First-principles data

Task: estimate the DFT (r2SCAN) result for Ga2PN (P-4m2) (remark: doubtful: it includes the strain energy of another functional's geometry).
Answer: GaN–GaP mixing energy (F-43m endmembers as reference) 252.7 meV per atom

Task: estimate the DFT (r2SCAN) result for the (11-20) surface of ScAuSi (P-6m2) (8.4 Å film).
Answer: DOS near E_F (about ±0.2 eV) 0.476 states/eV per atom

Q: What does PW91 give for KAg (P4/mmm)?
A: The DOS near E_F (about ±0.4 eV) is 0.183 states/eV per atom.

Q: What does PET-OMat-S+D3(BJ) (machine-learned potential) give for LiAg3Cl4(100) (C2/m) (19.1 Å thick film)?
A: The surface formation energy is 0.50 J m-2.

Task: estimate the PET-MAD-S 1.6 (machine-learned potential) result for Sr2Pb2Bi2AsCl3 (Cm).
Answer: arithmetic mean of the Voigt and Reuss shear moduli 10.27 GPa, Hill-averaged Young's modulus 27.61 GPa, Γ-point frequency of the computational cell's topmost phonon branch 191.8 1/cm, Poisson's ratio from the Hill-averaged bulk and shear moduli 0.344, v_L (polycrystal) 2.643 km/s and isotropic aggregate V_S 1.289 km/s

Task: estimate the DFT (PBEsol) result for the (10-11) surface of GeSb2Te4 (R-3m) (3.8 Å film).
Answer: mean nearest-neighbour distance 2.880 angstrom, film thickness measured between the outermost atomic centers 3.887 angstrom and shortest interatomic contact 2.839 angstrom

Task: estimate the DFT (PBE) result for Pd2Au3Sb2Si3 (P2/m).
Answer: DOS near E_F (about ±0.4 eV) 0.351 states/eV per atom

Task: estimate the DFT (LDA) result for P substituting for S in In3GaSe3S (P3m1) (1 in 4) (remark: doubtful: the moment doesn't fit the electron count, so bands are partly filled on this k-mesh).
Answer: calculated occupied-unoccupied gap 0.000 eV

Q: What does PET-OMat-S (machine-learned potential) give for substitutional Ta on the Hf site (site 2 of 2) in Hf2TiNbN4 (P2/m) (site fraction 1/8)?
A: The substitution energy E_sub is 1.78 eV.

Task: estimate the DFT (LDA) result for Zr3CN2(10-10) (P-3m1) (8.5 Å thick film).
Answer: DOS near E_F (about ±0.2 eV) 0.337 states/eV per atom

Task: estimate the DFT (r2SCAN) result for PtNiGeSi(010) (P21/m) (5.4 Å thick film).
Answer: work function Φ 4.79 eV

Task: estimate the DFT (LDA) result for TiSnO4 (P63mc).
Answer: E_f -2.27 eV per atom

Q: What does DFT (PBE) give for a nanosheet of Tl4HF3?
A: The separation of the outermost nuclei along the surface normal is 3.143 angstrom, the a-axis length is 5.402 angstrom, the average bond length from F to its 5 closest atoms is 2.708 angstrom and the average bond length from H to its 5 closest atoms is 2.675 angstrom.

Q: What does MACE-MPA-0 (machine-learned potential) give for AgZn2 (P63/mmc)?
A: The V/N is 15.6 Å3/atom.

Q: What does DFT (LDA) give for the (11-20) surface of SnSi2Ge3 (P3m1) (4.1 Å film, hydrogen-capped)?
A: The VBM depth below vacuum is 4.87 eV.

Q: What does DFT (PBEsol) give for the (100) surface of RbTlO (P4/nmm) (12.7 Å film)?
A: The VBM depth below vacuum is 3.50 eV.

Task: estimate the DFT (PBE) result for Sr2OS(11-20) (R-3m) (7.8 Å thick film) (remark: doubtful: it includes the strain energy of another functional's geometry).
Answer: surface formation energy 0.59 J m-2

Task: estimate the DFT (PBEsol) result for the (100) surface of RuB2 (Pmmn) (14.2 Å film).
Answer: work function Φ 5.13 eV

Task: estimate the DFT (PBEsol) result for ordered TiCoSb0.25As0.75 (P-43m).
Answer: E_f -0.83 eV per atom

Task: estimate the DFT (PBEsol) result for TiMoSi2(010) (P21/m) (4.0 Å thick film).
Answer: work function Φ 4.36 eV

Q: What does DFT (PBEsol) give for substitutional Hg on the Al site in Ga2AlPAs2 (I-4m2) (site fraction 1/5)?
A: The a-axis length is 3.972 angstrom, the cell parameter along the c axis is 16.84 angstrom, the average nearest-neighbor distance at the 4-coordinate dopant site is 2.575 angstrom and the change in average atomic volume is 1.238 %.

Q: What does DFT (PBEsol) give for a neutral vacancy on the Sc sublattice (site 1 of 2) in ordered Sc0.5In0.5N (P-3m1) (36-site supercell)?
A: The maximum local spin moment is 0.153 μ_B.

Task: estimate the rev-vdW-DF2 result for Mo2ReS6 (Cm).
Answer: E_f -0.89 eV per atom

Task: estimate the MACE-MPA-0+D3(BJ) (machine-learned potential) result for a nanosheet of Bi3Sb3Se4Te5 (Cm) (2-layer-thick film).
Answer: cleavage energy E_cl 0.42 J m-2

Task: estimate the rev-vdW-DF2 result for substitutional Se on the N site (site 4 of 8) in ordered Si1.5Ge1.5N4 (Cc) (site fraction 1/16) (remark: doubtful: it includes the strain energy of another functional's geometry).
Answer: substitution energy E_sub 5.89 eV

Q: What does DFT (PBEsol) give for Zr4CAs4(100) (I4/mmm) (7.0 Å thick film)?
A: The surface formation energy is 0.78 J m-2.

Task: estimate the DFT (LDA) result for a slab model of the (110) surface of elemental tantalum (around 14 Å in thickness).
Answer: DOS near E_F (about ±0.2 eV) 1.283 states/eV per atom

Q: What does DFT (r2SCAN) give for AlBN2 (R3m)?
A: The E_f is -1.14 eV per atom.

Q: What does HSE06@PBE give for BN (P-6m2)?
A: The calculated bandgap is 5.68 eV.
Measurements on BN (P-6m2) find an optical gap of 6.04 eV (deep-UV cryogenic micro-photoluminescence of the exciton).

Task: estimate the WC result for hcp copper.
Answer: calculated bandgap 0.00 eV
In experiments on Cu (Fm-3m), the band gap is 0 eV (a metal, no gap).

Q: What does DFT (PBEsol) give for Ba2SrPt3Sb3 (R32)?
A: The DOS near E_F (about ±0.4 eV) is 0.549 states/eV per atom, the arithmetic mean of the Voigt and Reuss shear moduli is 23.05 GPa, the Hill-averaged Young's modulus is 61.92 GPa, the Γ-point frequency of the computational cell's topmost phonon branch is 194.8 1/cm, the BaPtSb–SrPtSb mixing energy (P-6m2 endmembers as reference) is 10.22 meV per atom and the Poisson's ratio from the Hill-averaged bulk and shear moduli is 0.343.

Q: What does DFT (PBEsol) give for AlVC2(10-10) (P63mc) (14.3 Å thick film) (remark: doubtful)?
A: The work function Φ is 5.16 eV.